When a (11-20)-oriented surface of PtCoGe (space group P3m1) (8.1 Å slab) is calculated with HSE12s, the computed band gap is 0.00 eV.
We ran PBEsol on ordered Sr0.5Ca0.5TiF6 (space group R-3m) and found that its electron effective mass is 4.68 m_e.
When a (0001)-oriented surface of V2WMo2 (space group R-3m) (4.4 Å slab) is calculated with r2SCAN+SOC, the surface energy σ is 3.13 J/m2.
When a (0001)-oriented surface of La2Pd6P (space group R-3m) (11.3 Å slab) is calculated with optB88-vdW, the density of states N(E) averaged over approximately EF ± 0.2 eV is 0.389 states/eV per atom.
We ran PBEsol on fluorite-type SmH2 and found that its density of states N(E) averaged over approximately EF ± 0.2 eV is 2.623 states/eV per atom, its average Fermi velocity is 0.433 10⁵ m/s, its DOS spin polarization near EF is 95.95 % and its highest spin magnetic moment among all atomic sites is 5.346 μB.
In experiments on undoped Si3N4 (P31c), the optical gap is 5.6 eV (powder, diffuse reflectance edge). When Cd substituting for Si (site 2 of 2) in alpha-Si3N4 (space group P31c) (1 in 12) is calculated with r2SCAN+D3(BJ)-ATM (remark: doubtful: the cell isn't fully relaxed), the computed largest spacing between adjacent energy levels near the Fermi level is 3.768 eV and the computed E_gap (HOMO-LUMO) is 0.000 eV.
When a (010)-oriented surface of AgTl2CrCl6 (space group C2/m) (13.8 Å slab) is calculated with PBEsol, the EA is 5.19 eV.
When HfNb4C3 (space group P63/mmc) is calculated with BEEF-vdW, the density of states N(E) averaged over approximately EF ± 0.4 eV is 0.586 states/eV per atom.
We ran HISS on the (010) surface of LaTeO4F (space group C2/m) (7.6 Å film) and found that its ionization potential is 9.30 eV.
We ran HSE06 on a W-on-Pt substitution in A15 Nb3Pt (space group Pm-3n) (1 of 8 replaced) and found that its substitutional energy is 1.03 eV.
We ran PET-OMat-S (machine-learned potential) on a neutral Pt-on-Cu antisite (site 1 of 3) in Pt3Cu5 (space group R-3m) (32-atom cell, Cu-rich) and found that its formation enthalpy is 0.35 eV.
When FeRu3P4 (space group C2) is calculated with HSE06 (remark: doubtful: the cell and its end members may not have kept one structure), the ΔE_mix vs. Immm RuP and Immm FeP is 9.276 meV per atom.